Crystal  Symmetry  Theory  Result  measured
orthorhombic Co2 Ta1 Te2  Pnma, #62  r²SCAN+rVV10  bulk modulus 50 GPa  -
Fe2O(SO4)2·7H2O  P-1  r²SCAN+U+rVV10  bulk modulus 26 GPa  -
LaRu2Ga3  P6/mmm  r2SCAN meta-GGA  NN Ru–Ga separation 2.58 angstrom; NN La–Ru separation 3.19 angstrom  -
orthorhombic Ba2 S5 Sn1 Te1  Cmc21, #36  r²SCAN+rVV10  partial DOS of Ba 5d states at EF per eV and Ba atom 0.023; partial DOS of Sn 5s states at EF per eV and Sn atom 0.13; partial DOS of Sn 5p states at EF per eV and Sn atom 0.11; partial DOS of Te 5s states at EF per eV and Te atom 0.007; partial DOS of Te 5p states at EF per eV and Te atom 0.24; partial DOS of S 3p states at EF per eV and S atom 0.072  -
Hf7B4C4  Immm  r2SCAN meta-GGA  partial DOS of Hf 5d states at EF per eV and Hf atom 0.23; partial DOS of B 2p states at EF per eV and B atom 0.051; partial DOS of C 2p states at EF per eV and C atom 0.091  -
HgMn5Br12  C2/m  r²SCAN+U+rVV10  average volume per atom 27.4 Å3/atom  -
orthorhombic Cu1 In1 Ti1  Cmcm, #63  r2SCAN meta-GGA  second-order elastic constant C11 184 GPa; second-order elastic constant C12 90.7 GPa; second-order elastic constant C13 47.9 GPa; second-order elastic constant C22 148 GPa; second-order elastic constant C23 95.1 GPa; second-order elastic constant C33 186 GPa  -
orthorhombic Ir4 V3 W1  Pmmm, #47  r2SCAN meta-GGA  computed band-gap energy 0.00 eV  -
BaGa4Se7  Pmn21  r²SCAN+rVV10 shifted to the HSE06 gap  refractive index along the a axis at 589 nm 2.80; refractive index along the b axis at 589 nm 2.73; refractive index along the c axis at 589 nm 2.67  BaGa4Se7 (Pc): refractive index = 2.4531 (at 1970 nm, least principal value, 298 K, prism), refractive index = 2.5641 (at 1045 nm, greatest principal value)
orthorhombic Ir1 Ni14 Sn1  Amm2, #38  r2SCAN meta-GGA  closest Ni–Ni contact distance 2.43 angstrom; NN Ni–Ir separation 2.53 angstrom; NN Ni–Sn separation 2.53 angstrom  -
monoclinic C6H2Br2Cl3NO  P21/c, #14  r²SCAN+rVV10  average volume per atom 16.9 Å3/atom  volume = 17.71 Å³/atom (150 K, diffraction)
tetragonal Ca1 Hf2 Ir2  I4/mmm, #139  r2SCAN meta-GGA  average volume per atom 21.9 Å3/atom  -
V10Si6B  P-31m  r2SCAN meta-GGA  bulk modulus 213 GPa  -
tetragonal Fe2 Ni1 Pd1  I4/mmm, #139  r2SCAN meta-GGA  partial DOS of Fe 3d states at EF per eV and Fe atom 0.71; partial DOS of Ni 3d states at EF per eV and Ni atom 0.45; partial DOS of Pd 4d states at EF per eV and Pd atom 0.15  -
monoclinic Ag6 Mg1 Y2  C2/m, #12  r2SCAN meta-GGA  interband ε2 at 3 eV 10; interband ε2 at 5 eV 5.3  -
LiAu3TiTe4  P-43m  r²SCAN+rVV10  electron effective mass mn* (density of states) 12 m_e; NC (300 K) 1e+21 cm⁻³; ΔE to next CB 0.02 eV; hole effective mass 0.46 m_e; hole DOS effective mass 0.93 m_e; VB effective density of states at 300 K 2.2e+19 cm⁻³  -